- Mn₄PAs₃ (space group Pm), uniaxially strained by +2.4% along [001]: PBEsol+DMFT largest screened d-shell local moment in the paramagnetic phase 1.476 μ_B, highest instantaneous on-site magnetic moment of the d electrons 2.345 μ_B, mass enhancement factor 2.953
- intermetallic BaLiBi (space group P6₃/mmc): PBEsol directionally averaged hole effective mass (harmonic mean) 0.107 m_e
- intermetallic Sc₄IrCu₃ (space group I4/mmm), I4/mmm atomic arrangement with 42% mixed pairs: HISS (remark: doubtful: it includes the strain energy of another functional's geometry) energy difference ΔE with respect to the P4/mmm ordered configuration -4.502 meV per atom
- intermetallic Mn₅Pt (space group Cmmm), shear strain of +3.38% between the [001] and [100] directions: PBEsol electronic density of states near the Fermi level (within about 0.4 eV) 1.013 states/eV per atom, strain-induced change in total energy 9.373 meV per atom, shear stress τ 7.593 GPa
- 1T-HfSe2 (space group P-3m1), +1.5% uniaxial strain along [0001]: vdW-DF2 CBM effective mass 0.56 m_e
- Mo₃TaSe₈ (molybdenum tantalum selenide) (space group P-3m1): TPSS electronic density of states near the Fermi level (within about 0.4 eV) 0.505 states/eV per atom
- Ti₄SnSiN₂ (space group P-6m2): BEEF-vdW electronic density of states near the Fermi level (within about 0.2 eV) 0.612 states/eV per atom
- Zr₆Al₂PN (space group C2/m): HSEsol computed Eg 0.00 eV
- L21 TiRu₂Al: PBEsol bulk modulus B0 229 GPa
- Kr (space group Im-3m): LDA computed Eg 6.78 eV [measured: Kr (solid): band gap = 11.6 eV (ionization to conduction band bottom)]
- C₇H₈Cl₂O₄ (space group C2), pressure: 8 GPa: HSE06+D3 computed Eg 5.09 eV
- intermetallic MoCo₃Pt₄ (space group I4/mmm): LAK heat of formation -0.22 eV per atom
- Al7As4Sb3 (space group R3), +0.8% uniaxial strain along [0001]: HSE06 CBM effective mass 0.32 m_e
- AgAlSe2 (space group P42/m): AM05 heat of formation -0.51 eV per atom
- Ca₂LaBiO₆ (calcium lanthanum bismuth oxide) (space group R-3): PBEsol computed Eg 2.28 eV
- Pd3Si4 (space group C2/m), +1% biaxial strain in the (001) plane: r2SCAN (remark: doubtful) strain-induced change in total energy 1.462 meV per atom
- C6H6In2Cl2Se4 (space group P-1), at 1 GPa: r2SCAN+D4 (remark: doubtful) directionally averaged hole effective mass (harmonic mean) 3.022 m_e
- intermetallic Mg₄NiPd₂Ag (space group R-3m): PBEsol heat of formation -0.42 eV per atom
- rhombohedral S (space group R-3), -1.5% biaxial strain in the (11-20) plane: HSE06+D3 (remark: doubtful: two programs disagree under rev-vdW-DF2) c 4.464 Å [measured: unstrained S (rhombohedral, S6 rings, R-3): a = 10.818, c = 4.28 Å (298 K, X-ray diffraction)]
- KMnAs (potassium manganese arsenide) (space group P4/nmm), constrained to the BaMnAs lattice: TASK electronic density of states near the Fermi level (within about 0.2 eV) 0.502 states/eV per atom, spin polarization near the Fermi level -16.77 %, max. atomic spin moment ms 3.896 μ_B [measured: unstrained KMnAs (P4/nmm): ordered moment = 4.03 μB (for Mn, at 14 K, by neutron diffraction)]
- Lu2Ge2Te7 (space group C2/m): PBEsol cell volume per atom 34.4 Å³/atom
- intermetallic Nb₂Ir₃Ru₃ (space group P-3m1): HSE06 computed Eg 0.00 eV
- Hf₂N₂O (space group C2/m): PET-OMat-S+D3(BJ) (machine-learned potential) cell volume per atom 11.7 Å³/atom
- BaSbO₃ (space group Pm-3m), pressure: 2 GPa: PBEsol electronic density of states near the Fermi level (within about 0.2 eV) 0.145 states/eV per atom, G_VRH 76.62 GPa, aggregate Young's modulus Y (VRH) 195.7 GPa, elastic stiffness constant C11 270.5 GPa, elastic stiffness constant C12 84.37 GPa, elastic stiffness constant C44 67.26 GPa
- Au2InGaS4 (space group P2221): HSE06 computed Eg 0.60 eV
- TiRuPd₂Si₅ (titanium ruthenium palladium silicide) (space group P3m1): PBEsol 589 nm reflectivity 51.89 %, 589 nm refractive index 3.122, extinction coefficient k at 589 nm 2.994, 193 nm refractive index 1.694, extinction coefficient k at 193 nm 2.455
- MgVBr₆ (magnesium vanadium bromide) (space group R-3): r2SCAN cell volume per atom 26.4 Å³/atom
- intermetallic TiNiPb (space group Cmcm): PET-OMat-S (machine-learned potential) G_VRH 41.60 GPa, aggregate Young's modulus Y (VRH) 111.3 GPa, maximum phonon frequency at Γ (simulation cell) 230.2 cm-1, ν_VRH 0.338, longitudinal wave speed cL in a polycrystal 4.064 km s⁻¹, transverse wave speed cT in a polycrystalline solid 2.013 km s⁻¹
- intermetallic FeCo₃Pt (space group P2₁/m), -0.75% isotropic strain within the (001) plane: PBEsol electronic density of states near the Fermi level (within about 0.2 eV) 0.959 states/eV per atom, spin polarization near the Fermi level -55.77 %, max. atomic spin moment ms 2.659 μ_B, strain-induced change in total energy 1.401 meV per atom, average in-plane stress (σxx + σyy)/2 (tensile > 0) -2.513 GPa
- YbPd2Pt (space group P4/mmm), -1.6% biaxial strain in the (001) plane: LDA+SOC (remark: doubtful: the average over energy may be far from the value at the Fermi level itself, and can even change the other way) electronic density of states near the Fermi level (within about 0.2 eV) 4.395 states/eV per atom
- Cu₂HfP₂ (copper hafnium phosphide) (space group P-3m1), -0.5% isotropic strain within the (0001) plane: TM electronic density of states near the Fermi level (within about 0.2 eV) 0.127 states/eV per atom, strain-induced change in total energy 0.987 meV per atom, average in-plane stress (σxx + σyy)/2 (tensile > 0) -1.612 GPa
- pyrochlore Sc₂Si₂O₇ (space group Fd-3m), shear strain of +2.25% between the [001] and [110] directions: PBEsol strain-induced change in total energy 2.024 meV per atom, shear stress τ 3.192 GPa